## NbV in No. 227, same cell size and shape as TaNb
PBEsol results
remark: doubtful
largest local magnetic moment (spin contribution): 0.229 μ_B

## AsCrF$_6$ in No. 148
PBEsol+U results
largest local magnetic moment (spin contribution): 2.901 μ_B

## CrBaF$_6$ in No. 166, +0.5% biaxial strain parallel to (0001)
r2SCAN+rVV10 results
largest local magnetic moment (spin contribution): 1.780 μ_B
E$_{strained}$ − E$_{unstrained}$: 0.345 meV per atom
direction-averaged in-plane stress σ$_{ip}$ (positive for tension): 0.725 GPa

## cubic ZrMnF$_6$, +1% (001) biaxial strain, out-of-plane dimension fixed
PBE0 results
largest local magnetic moment (spin contribution): 4.489 μ_B
E$_{strained}$ − E$_{unstrained}$: 2.018 meV per atom
direction-averaged in-plane stress σ$_{ip}$ (positive for tension): 1.778 GPa

## GdSeF in P4/nmm, on the lattice of GdSF
PBEsol+U results
largest local magnetic moment (spin contribution): 6.866 μ_B

## FeCsF$_6$ in No. 166, same cell size and shape as CsOsF$_6$
r2SCAN+SOC results
largest local magnetic moment (spin contribution): 2.485 μ_B
maximum on-site orbital magnetic moment (absolute value): 0.002 μ_B

## CrSbF$_6$ in No. 148, under +1.5% shear between [1-100] and [0001]
AM05+U results
largest local magnetic moment (spin contribution): 2.909 μ_B

## Nb$_2$NiO$_6$ in No. 12
r2SCAN results
largest local magnetic moment (spin contribution): 1.693 μ_B

## Mn3ZnS2Te2 in Pm, +3.6% shear strain between [001] and [010]
r2SCAN+rVV10 results
largest local magnetic moment (spin contribution): 4.430 μ_B

## γ-Ni$_2$SiO$_4$, +1.6% (110) biaxial strain, out-of-plane dimension fixed
r2SCAN results
largest local magnetic moment (spin contribution): 1.689 μ_B
E$_{strained}$ − E$_{unstrained}$: 7.488 meV per atom
direction-averaged in-plane stress σ$_{ip}$ (positive for tension): 7.783 GPa
experimental value: unstrained Ni2SiO4 (Pnma): ordered moment = 2.03 μB (for Ni, 2 K, neutron powder diffraction)

## ilmenite TiNiO$_3$, uniaxially strained by -1.5% along [0001]
SCAN+rVV10 results
remark: not the ground state
largest local magnetic moment (spin contribution): 1.661 μ_B
experimental value: unstrained TiNiO3 (R-3): ordered moment = 2.25 μB (for Ni)

## RhNiF$_6$ in No. 148
r2SCAN+SOC results
largest local magnetic moment (spin contribution): 1.785 μ_B
maximum on-site orbital magnetic moment (absolute value): 0.079 μ_B

## Sr2ScRuO6 in Fm-3m, on the lattice of Ba2ScRuO6
HSE06 results
largest local magnetic moment (spin contribution): 1.862 μ_B
experimental value: unstrained Sr2ScRuO6 (P21/c): ordered moment = 1.97 μB (for Ru, 3 K, neutron powder diffraction)

## FeCuBaYO$_5$ in No. 99, uniaxially strained by +1% along [001]
HSE06 results
remark: not the ground state; doubtful: the run may have ended in a false, metastable or unconverged electronic or spin state
largest local magnetic moment (spin contribution): 4.140 μ_B

## Ba3IrO6 in C2/m
HSE12s results
remark: not the ground state
largest local magnetic moment (spin contribution): 1.540 μ_B

## Fe2O3 in R-3c
HSE03 results
largest local magnetic moment (spin contribution): 0.954 μ_B
experimental value: ordered moment = 4.9 μB (hematite, for Fe, bulk)